Simulation summary

Calculations on B2NAs [P-4m2] (pressure: 9 GPa) with DFT-PBEsol yield a calculated electronic band gap of 0.00 eV.
Measurements on GaAl2N3 (alloy, P63mc) find a band gap of 4.87 eV (film, optical transmittance and reflectance). Calculations on GaAl2N3 [I4/mmm] with DFT (LDA) yield a calculated electronic band gap of 2.42 eV.
Experimentally, unstrained ZnTe (cubic, F-43m) has a band gap of 2.25 eV (300 K). Calculations on ZnTe [F-43m] (+3% biaxial strain parallel to (001)) with GW (G0W0 from PBE) yield a calculated electronic band gap of 1.97 eV.
Experimentally, unstrained Ti2AlN (MAX phase, P63/mmc) has a band gap of 0 eV (a metal, no gap). With revPBE, we obtain for Ti2AlN MAX phase (-1.2% biaxial strain parallel to (0001)) a calculated electronic band gap of 0.00 eV.